Crystal & Symmetry & Case & observed & Functional & Remark & Result \\
\hline
NaCl-type lutetium bismuthide & - & (0 0 1) face, 12.4 Å slab & - & GGA-PBE & - & surface energy γ 0.5 J/m² \\
In$_2$AlP$_2$Sb & No. 44 & (1 0 0) face, 10.5 Å slab & - & PBE0@PBE & - & electron affinity χ 3.7 eV \\
ferroelectric lithium tantalate & No. 161 & neutral Li vacancy, 40 atoms per supercell, pure elements as reference & - & WC & doubtful: it includes the strain energy of another functional's geometry & energy of formation 5.3 eV \\
double perovskite Ba$_2$LiOsO$_6$ & - & Sr incorporated on the Ba sublattice, 25% Sr doping & - & r²SCAN & doubtful & near-Fermi-level density of states (DOS, window half-width ≈ 0.4 eV) 0.320 states/eV per atom; spin polarisation of the electronic states near the Fermi level 79.94 % \\
GaAl$_3$O$_6$ & No. 148 & (11-20) face, 9.7 Å slab & - & PBE0@PBE & - & valence band maximum below the vacuum level 9.1 eV \\
MnFeRh$_2$ & No. 225 & - & - & GGA-PBE & doubtful: it includes the strain energy of another functional's geometry & mixing energy relative to FeRh and MnRh in the Pm-3m structure 9.456 meV per atom \\
Mn$_3$Co$_3$AsP$_2$ & No. 189 & - & - & MACE-MPA-0 (machine-learned potential) & - & C44 78.59 GPa; maximum zone-centre phonon frequency ω$_{max}$ of the modelled cell 365.2 cm⁻¹; mixing energy relative to MnCoP and MnCoAs in the P-62m structure 22.74 meV per atom \\
In12P6As3BiSb2 & P1 & - & - & HSE06 & doubtful: it includes the strain energy of another functional's geometry & mixing energy relative to In$_4$P$_2$AsSb and In$_4$P$_2$AsBi in the Cm structure 3.192 meV per atom \\
Sn$_2$S$_3$Te & No. 156 & Cl incorporated on the S sublattice (site 2 of 3), substituted fraction x = 1/12 & - & r²SCAN+D3(BJ) & - & ΔE$_{sub}$ -0.1 eV \\
Mg$_2$SnGeO$_6$ & No. 146 & neutral Sn vacancy, calculated in a cell of 40 atoms & - & GGA-PBEsol & - & total magnetic moment per cell 4.001 μB; largest on-site spin moment 0.501 μB \\
Heusler NbRu$_2$Al & - & - & - & GGA-PBE & - & near-Fermi-level density of states (DOS, window half-width ≈ 0.4 eV) 0.124 states/eV per atom \\
CaCdAsBr & No. 187 & (11-20) face, 9.6 Å slab & - & PBE+D3(BJ) & - & electron affinity χ 3.0 eV \\
In$_4$Ga$_4$As$_4$Bi$_3$Sb & No. 160 & - & - & PET-OMat-S (machine-learned potential) & - & average volume per atom 31 Å^3/atom \\
orthorhombic platinum monogermanide & - & (0 0 1) face, 9.1 Å slab & - & r²SCAN+rVV10 & - & work function 4.8 eV \\
AlBP$_2$ & No. 12 & Ge incorporated on the P sublattice (next to 1 B), 25% Ge doping & - & PW91 & doubtful & near-Fermi-level density of states (DOS, window half-width ≈ 0.4 eV) 0.118 states/eV per atom \\
GaAlN2 & Cm & (010) surface, 4.7 Å film & - & PBE+D3 & - & electron affinity χ 3.8 eV \\
GaAl2PAs2 & Imm2 & (010) surface, 12.0 Å film & - & LAK & doubtful: it includes the strain energy of another functional's geometry & surface energy γ 0.9 J/m² \\
hexagonal germanium dioxide & - & neutral O vacancy, calculated in a cell of 27 atoms & - & GGA-PBEsol & - & mean outward NN displacement Δr around the defect -0.262 angstrom; maximum displacement of a host atom from its unrelaxed position 0.340 angstrom \\
CdI2-type platinum dioxide & - & Cl incorporated on the O sublattice, substituted fraction x = 1/18 & - & LDA & doubtful & total magnetic moment per cell 0.407 μB; largest on-site spin moment 0.069 μB \\
MgAl & No. 166 & (10-10) face, 4.4 Å slab & - & GGA-PBEsol & - & work function 3.9 eV \\
Mo3B2 & P4/mbm & (100) surface, 12.0 Å film & - & LDA & - & near-Fermi-level density of states (DOS, window half-width ≈ 0.2 eV) 0.563 states/eV per atom \\
Ta$_3$CN$_2$ & No. 8 & (0 1 0) face, 8.9 Å slab & - & r²SCAN & - & work function 4.6 eV \\
Mg$_2$Zn$_5$O$_7$ & No. 160 & - & - & GGA-PBE & - & a-axis lattice constant 3.271 angstrom; cell length c 55.87 angstrom \\
FeCo$_4$ & No. 71 & - & - & MEAM (force field) & - & average volume per atom 11 Å^3/atom \\
PtNiCu$_2$ & No. 8 & (0 1 0) face, 4.0 Å slab & - & BLYP & doubtful & spin polarisation of the electronic states near the Fermi level -44.09 % \\
HfSnSSe3 & P3m1 & neutral Sn-on-Se antisite (site 2 of 3), 24-atom cell, from the pure elements & - & PBE+D3(BJ) & - & energy of formation 2.6 eV \\
HfAl2 & Fd-3m & - & - & r²SCAN & - & near-Fermi-level density of states (DOS, window half-width ≈ 0.4 eV) 0.334 states/eV per atom \\
SrCaH4 & Pmn21 & (100) surface, 7.5 Å film & - & PET-OMat-S+D3(BJ) (machine-learned potential) & - & surface energy γ 0.8 J/m² \\
wurtzite indium antimonide & - & (11-20) face, 11.4 Å slab & InSb (F-43m): electron affinity = 4.59 eV & GGA-PBE & - & electron affinity χ 3.7 eV \\
Ga$_3$AlO$_6$ & No. 8 & neutral O vacancy (site 6 of 6), calculated in a cell of 30 atoms & Al0.5Ga1.5O3 (alloy, monoclinic beta, C2/m): band gap = 5.15 eV (film, XPS energy loss onset) & GGA-PBEsol & - & calculated maximum bandgap in the neighbourhood of the Fermi energy 2.514 eV; calculated gap between the highest occupied and lowest unoccupied levels 2.514 eV \\
LaTi$_3$Si$_4$ & No. 6 & Sb incorporated on the Si sublattice (site 3 of 4), 12.5% Sb doping & - & MS2 & - & near-Fermi-level density of states (DOS, window half-width ≈ 0.4 eV) 0.581 states/eV per atom \\
WO3 & P4/nmm & - & WO3 (P21/c): bulk modulus = 27 GPa & GGA-PBE & - & B$_0$ 156 GPa \\